crystal & symmetry & case & method & theoretical energy gap [eV] & observed \\
\hline
BaSb2O6 & P-31m & on the lattice of SrSb2O6 & PBE0@PBE & 5.38 & - \\
Pb2Sn8Se5Te5 & Cm & -2.4% biaxial strain in the (001) plane, other dimensions held & r2SCAN meta-GGA & 0.00 & - \\
W₃MoS₄Se₄ & No. 6 & +1.5% uniaxial deformation along [010] & HSE06@PBE & 1.18 & - \\
Ba₂SnTiO₆ & No. 225 & - & HSE06 hybrid DFT & 4.45 & - \\
SiO₂ & No. 82 & +1.5% biaxial strain in (110), no Poisson relaxation & HSE06@PBE & 7.32 & SiO2 (P3221): optical gap 8.5 eV (the onset of absorption, not the exciton's peak, at 80 K, by optical absorption, on a single crystal) \\
Ti₃Pt₃GeSi₂ & No. 189 & (0001) plane strained biaxially by +2% & r2SCAN+rVV10 & 0.00 & - \\
HfGeO4 & Cmmm & - & GW (G₀W₀@LDA) & 3.58 & - \\
La₄AgHgCu₂Sb₈ & No. 121 & -1% uniaxial deformation along [001] & DFT (PBE) & 0.00 & - \\
rock-salt InN & No. 225 & - & rSCAN & 0.17 & InN (P63mc): band gap 0.7 eV (300 K, direct) \\
antifluorite Na₂Se & - & - & PBE+D3(BJ) & 2.04 & - \\
GaAlSb₂ & No. 160 & external pressure of 0.5 GPa & WC & 0.19 & - \\
monoclinic NaOH & P21/m & +3% uniaxial strain along [010] & HSE06 hybrid DFT & 4.76 & - \\
In₃P₂As & No. 9 & - & r2SCAN meta-GGA & 0.77 & - \\
ZrTi₂N₃ & No. 164 & external pressure of 2.5 GPa & PW91 & 0.00 & - \\
HfZrGe₂O₈ & No. 12 & +0.5% uniaxial deformation along [010] & HSE06@PBE & 3.12 & - \\
WMoTe₄ & No. 187 & - & GW (G₀W₀@PBE) & 1.09 & - \\
HfCo₆Ge₃Si₃ & No. 187 & -1.5% uniaxial deformation along [112̄0] & DFT (PBEsol) & 0.00 & - \\
GaAlAsSb & No. 156 & (0001) plane strained biaxially by -0.8% & GW (G₀W₀@PBE) & 0.85 & - \\
HfTiO₄ & No. 7 & -1% uniaxial deformation along [100] & DFT (PBE) & 2.82 & HfTiO4 (orthorhombic, Pbcn): optical gap 3.42 eV (film, as deposited, indirect allowed transition, XPS Hf:Ti 0.48:0.52, optical absorption) \\
Zr₃SiO₈ & No. 71 & - & HSE06@PBE & 4.42 & - \\
WS₂ & No. 194 & in the WSe₂ lattice & B3LYP & 1.56 & unstrained WS2 (P63/mmc): band gap 1.35 eV (indirect, bulk) \\
TiSiO₄ & No. 216 & (001) plane strained biaxially by -0.75% & LDA+U & 4.27 & - \\
SnGe & No. 69 & shear strain of +1.2% between the [100] and [010] directions & DFT (PBEsol) & 0.00 & - \\
Cd₆Se₅Te & No. 8 & +2.25% biaxial strain in (010), no Poisson relaxation & PBE0@PBE & 1.58 & - \\